DFT results

Compound & Space group & Case & Theory & Result & measured \\
\hline
lanthanum zirconium oxide pyrochlore & - & -1% equibiaxial strain in (001) & HSE & average volume per atom 14.1 Å³/atom & unstrained La2Zr2O7 (Fd-3m): volume 14.35 Å³/atom (diffraction) \\
Al4Au2PtPdSr2 & Amm2 & - & PET-OMat-S (machine-learned potential) & B0 71 GPa & - \\
NiSb2O6 & Cmmm & - & r²SCAN & average volume per atom 11.3 Å³/atom & - \\
Cd3Zn2Se5 & Imm2 & - & r²SCAN & average volume per atom 26.1 Å³/atom & - \\